First-principles data

Sc2RhIn (Fm-3m), (110) surface / the study of adsorption in HSE06 (starting from r2SCAN's structures) / adsorption energy E$_{ads}$ of O at the HSE06 level -2.372 eV
Hf2ZrC2 (R-3m), (0001) surface / the study of adsorption in HSE06+D4 (starting from r2SCAN's structures) / HSE06-D4 adsorption energy of CO -3.00 eV
rosiaite (PbSb$_{2}$O$_{6}$) / HSE06 / computed direct band gap 3.75 eV / computed band gap with SOC 3.21 eV [lab value: optical gap = 3.54 eV (taking the edge as indirect, at an unstated temperature, by diffuse reflectance, on a powder)]
Mn16Rh15GaSi16 (Cm) / r²SCAN / shear modulus G 72 GPa / modulus of elasticity 185 GPa